Computed values

[Tersoff (force field)] ordered Si0.5Ge0.5 [P1], P = 10 GPa (remark: doubtful: it relaxed to a cell whose proportions differ from the given one's by over 8%): lowest Γ-point phonon frequency excluding acoustic modes (imaginary reported as negative) = 104.2 cm-1
[DFT (PBEsol)] Hf4AuMgAl6 intermetallic [C2/m]: average Mg-site bond length (6 nearest neighbors) = 2.642 Å
[HSE06@PBE] GaSe, sheet, +1.2% biaxial strain in its plane: calculated band gap E_g = 2.69 eV
[DFT (PBEsol)] Y2NiAlO6 [R-3], -1% biaxial strain in the (0001) plane: strain perpendicular to the (0001) plane = 0.800 %
[DFT (PBE)] TaMoPt4Si6 (tantalum molybdenum platinum silicide) [Pm]: cell volume per atom = 15.2 A^3/atom
[PET-MAD-S 1.6 (machine-learned potential)] ordered In0.75Ga0.25P [Pmm2], -1.5% (001) biaxial strain: energy relative to the unstrained structure = 3.274 meV/atom, average in-plane stress (tensile positive) = -1.467 GPa
[SevenNet-0 (machine-learned potential)] wurtzite cadmium oxide [P63mc]: bulk modulus B = 87 GPa [measured: CdO (Fm-3m): bulk modulus = 147 GPa (powder, high-pressure X-ray diffraction)]
[RPBE] Li2Be2GeS [P4mm] (remark: doubtful: it includes the strain energy of another functional's geometry): formation energy per atom = -0.36 eV atom⁻¹
[DFT (r2SCAN)] Zn4CrAlO7 [P63/mmc]: net spin moment = 0.23 μB/atom
[PET-OMat-S (machine-learned potential)] CrVAs2 (chromium vanadium arsenide) [P-3m1]: VRH shear modulus G = 57.71 GPa, isotropic Young's modulus in the Voigt–Reuss–Hill (VRH) scheme = 137.6 GPa, elastic constant C11 = 105.6 GPa, elastic constant C12 = 21.22 GPa, elastic constant C13 = 105.1 GPa, elastic constant C33 = 249.7 GPa
[DFT (PBE)] Ta3Mn8Hg [Cm]: net spin moment = 0.00 μB/atom
[DFT (PBEsol)] Sr3Ti2SnO9 (strontium titanium tin oxide) [P4/mmm], +2.4% axial strain along [100] at fixed cross-section: calculated minimum direct energy gap = 2.153 eV
[DFT (PBE)] Ag2PdPbO4 [I-4m2]: density of states within about 0.2 eV of the Fermi energy = 0.412 states/eV per atom
[DFT (PBE)] Sr2MgIrO6 (strontium magnesium iridium oxide) [Fm-3m], -1.2% (001) biaxial strain (remark: not the ground state): cell volume per atom = 12.4 A^3/atom
[DFT (PBEsol)] Li2CdSiTe4 [I-4], +4.5% shear strain between [100] and [001] (remark: doubtful): m_e* = 0.60 m_e
[DFT (PBE)] ordered Hf0.6Ti0.4N [R-3m], uniaxially strained by +2% along [0001]: cell volume per atom = 11.0 A^3/atom